DFT results

## Ag1 Cu2 Rh1 [P3m1], using the Ru₂RhAg cell parameters
PBEsol results
electronic density of states near the Fermi level (within about 0.2 eV): 0.781 states/eV per atom
mean Fermi speed: 3.888 10⁵ m/s
isotropically averaged Drude plasma energy: 6.269 eV
free-carrier plasma energy in the ab plane: 6.822 eV
free-carrier plasma energy in the c direction: 4.983 eV
orientation-averaged ρλ product: 8.320 10⁻¹⁶ Ω m²

## WC-type NbN [P-6m2], at 3 GPa
LDA (VWN) results
electronic density of states near the Fermi level (within about 0.2 eV): 0.123 states/eV per atom

## Ag
revPBE results
remark: doubtful
electronic density of states near the Fermi level (within about 0.2 eV): 0.273 states/eV per atom

## Al1 Cu1 Ti2 [P4/mmm]
PW91 results
electronic density of states near the Fermi level (within about 0.2 eV): 1.156 states/eV per atom
mean Fermi speed: 2.958 10⁵ m/s

## B2 V1 [P6/mmm], using the TaB₂ cell parameters
LAK results
electronic density of states near the Fermi level (within about 0.2 eV): 0.529 states/eV per atom
mean Fermi speed: 4.074 10⁵ m/s

## LaRh2Si2 [I4/mmm], on the lattice of LaCu2Si2
PBE results
electronic density of states near the Fermi level (within about 0.2 eV): 0.594 states/eV per atom

## LuPt3 [Pm-3m], on the lattice of ScPt3
optB88-vdW results
electronic density of states near the Fermi level (within about 0.2 eV): 0.675 states/eV per atom
mean Fermi speed: 4.029 10⁵ m/s

## C1 N1 Ti2 [R3̄m]
PBE results
electronic density of states near the Fermi level (within about 0.2 eV): 0.325 states/eV per atom
mean Fermi speed: 6.091 10⁵ m/s

## Ir1 O2 [P4₂/mnm]
LDA results
electronic density of states near the Fermi level (within about 0.2 eV): 0.469 states/eV per atom

## In2AlN2As [I-4m2]
r²SCAN results
electronic density of states near the Fermi level (within about 0.2 eV): 0.091 states/eV per atom

## L12 ScAl₃ [Pm3̄m], at 5 GPa
PBEsol results
electronic density of states near the Fermi level (within about 0.2 eV): 0.294 states/eV per atom
mean Fermi speed: 7.835 10⁵ m/s
isotropically averaged Drude plasma energy: 5.880 eV
orientation-averaged ρλ product: 12.77 10⁻¹⁶ Ω m²

## C2 Mo1 Ta1 V1 [R3m]
PBE results
electronic density of states near the Fermi level (within about 0.2 eV): 0.656 states/eV per atom

## Ti3AlC [Pm-3m]
PBEsol results
electronic density of states near the Fermi level (within about 0.2 eV): 0.582 states/eV per atom
isotropically averaged Drude plasma energy: 3.115 eV
orientation-averaged ρλ product: 15.92 10⁻¹⁶ Ω m²

## Li1 Ti2 [I4/mmm]
PBE+SOC results
electronic density of states near the Fermi level (within about 0.2 eV): 0.774 states/eV per atom
mean Fermi speed: 3.045 10⁵ m/s

## Cu2 In1 Zr1 [Fm3̄m]
r²SCAN results
electronic density of states near the Fermi level (within about 0.2 eV): 0.306 states/eV per atom
mean Fermi speed: 7.426 10⁵ m/s

## La1 P2 Ru2 [I4/mmm], using the LaRu₂Si₂ cell parameters
PBE results
electronic density of states near the Fermi level (within about 0.2 eV): 0.466 states/eV per atom

## TiMoHfC [P63mc]
PBEsol results
electronic density of states near the Fermi level (within about 0.2 eV): 1.144 states/eV per atom

## B2 ScRu [Pm-3m], -0.5% biaxial strain in the (001) plane
LDA results
electronic density of states near the Fermi level (within about 0.2 eV): 0.854 states/eV per atom
mean Fermi speed: 5.504 10⁵ m/s
isotropically averaged Drude plasma energy: 7.710 eV
free-carrier plasma energy in the ab plane: 7.713 eV
free-carrier plasma energy in the c direction: 7.704 eV
orientation-averaged ρλ product: 6.174 10⁻¹⁶ Ω m²

## Ga3 Pt2 [P3̄m1]
WC results
electronic density of states near the Fermi level (within about 0.2 eV): 0.228 states/eV per atom

## 1T-PdTe₂
r²SCAN results
electronic density of states near the Fermi level (within about 0.2 eV): 0.454 states/eV per atom
mean Fermi speed: 6.499 10⁵ m/s
isotropically averaged Drude plasma energy: 5.331 eV
free-carrier plasma energy in the ab plane: 5.479 eV
free-carrier plasma energy in the c direction: 5.024 eV
orientation-averaged ρλ product: 13.97 10⁻¹⁶ Ω m²
observed: plasma energy = 4.5 eV (roughly, in the basal plane, at a low temperature, from the optical conductivity's spectral weight, on a single crystal), plasma energy = 4.5 eV (in the basal plane, 10 K, infrared reflectivity)

## D022 VAl₃, biaxial ε_∥ = +2%, (001) plane
r²SCAN results
remark: doubtful
electronic density of states near the Fermi level (within about 0.2 eV): 0.168 states/eV per atom

## NbCo2Al [P4/mmm]
PBE results
electronic density of states near the Fermi level (within about 0.2 eV): 0.719 states/eV per atom
mean Fermi speed: 3.860 10⁵ m/s

## B2 RuAl [Pm-3m]
PBE results
electronic density of states near the Fermi level (within about 0.2 eV): 0.814 states/eV per atom
mean Fermi speed: 5.437 10⁵ m/s
shear modulus (VRH average): 107.5 GPa
modulus of elasticity (Hill average): 274.5 GPa
second-order elastic constant C11: 316.5 GPa
second-order elastic constant C12: 148.2 GPa
observed: shear modulus = 106 GPa (polycrystal, experimental column of Table 8), Young's modulus = 267 GPa (B2)

## C1 Nb1 Ta1 [P3m1]
PBEsol results
electronic density of states near the Fermi level (within about 0.2 eV): 0.305 states/eV per atom
mean Fermi speed: 3.448 10⁵ m/s
shear modulus (VRH average): 125.5 GPa
modulus of elasticity (Hill average): 323.2 GPa
second-order elastic constant C11: 463.8 GPa
second-order elastic constant C12: 159.0 GPa